First-principles data

## orthorhombic Pt2PdCo3 in Amm2, spins ferromagnetic
GGA-PBEsol results
magnetic moment: 1.14 μ_B/atom

## tetragonal Pd9Fe7 in I4/mmm, +1% biaxial strain in the (110) plane
r²SCAN results
remark: not the ground state
magnetic moment: 0.28 μ_B/atom

## tetragonal Fe2TiSr3O9 in P4/mmm
rSCAN results
magnetic moment: 0.53 μ_B/atom

## Ti3GaVSe8 in R3m
GGA-PBEsol results
magnetic moment: 0.15 μ_B/atom

## tetragonal TiNa2FCl4 in P4/mmm
BEEF-vdW results
magnetic moment: 0.12 μ_B/atom

## BaCaMnO4 in I4mm
r2SCAN+rVV10 results
magnetic moment: 0.00 μ_B/atom

## hexagonal PtNi3 in P63/mmc
optPBE-vdW results
magnetic moment: 0.58 μ_B/atom
experiment: Ni0.75Pt0.25 (alloy): saturation moment per atom 0.44 μB

## cubic AlFe4Hf in F-43m, spins parallel
PBEsol+SOC results
magnetic moment: 0.93 μ_B/atom

## tetragonal ZnFe6Ge in P4/mmm
GGA-PBEsol results
magnetic moment: 1.72 μ_B/atom

## rhombohedral ZnSnEu3Te5 in R3m
HISS results
magnetic moment: 2.10 μ_B/atom

## MnZnGa4O8 in F-43m, +2% biaxial strain in the (111) plane
GGA-PBEsol results
magnetic moment: 0.36 μ_B/atom

## cubic Co7Mn in Fm-3m, +1% biaxial strain in the (110) plane, other dimensions held
GGA-PBEsol results
remark: doubtful
magnetic moment: 1.71 μ_B/atom

## tetragonal PdNi3 in I4/mmm
HSE12s results
remark: doubtful: the run may have ended in a false, metastable or unconverged electronic or spin state
magnetic moment: 0.85 μ_B/atom
experiment: Ni0.75Pd0.25 (alloy, Fm-3m): saturation moment per atom 0.59 μB

## tetragonal Pt4Fe3Si in I4/mmm, on the lattice of Fe3Co4Si
r²SCAN results
magnetic moment: 1.13 μ_B/atom

## tetragonal PdNi5 in P4/mmm
BLYP results
magnetic moment: 0.59 μ_B/atom

## TiNbCo5Ni in Pmm2
GGA-PBEsol results
magnetic moment: 0.36 μ_B/atom

## orthorhombic NbCr2TiO8 in C222, on the lattice of TiV2NbO8
AM05 results
magnetic moment: 0.42 μ_B/atom

## MgMnW2O8 in P2, spins parallel
PBEsol+SOC results
magnetic moment: 0.42 μ_B/atom

## L12-ordered Pt3Co, +1.5% uniaxial strain along [110]
r²SCAN results
magnetic moment: 0.77 μ_B/atom
experiment: unstrained Co0.25Pt0.75 (Pm-3m): saturation moment per atom 0.61 μB

## KNp2Te6 in Immm, +3% biaxial strain in the (001) plane, other dimensions held
r2SCAN+SOC results
remark: doubtful: the k-mesh, or the interpolation on it, may be too coarse
magnetic moment: 0.70 μ_B/atom

## tetragonal PtCo2FeN in P4/mmm, +2% biaxial strain in the (001) plane
HSE results
magnetic moment: 1.42 μ_B/atom

## orthorhombic Rh2MnTi in Pmmm
r²SCAN results
magnetic moment: 0.00 μ_B/atom

## hexagonal GaFe6Ge in P-6m2, -2% biaxial strain in the (0001) plane
GGA-PBEsol results
magnetic moment: 1.52 μ_B/atom

## orthorhombic PdFeBaP2 in F222
HSE results
magnetic moment: 0.00 μ_B/atom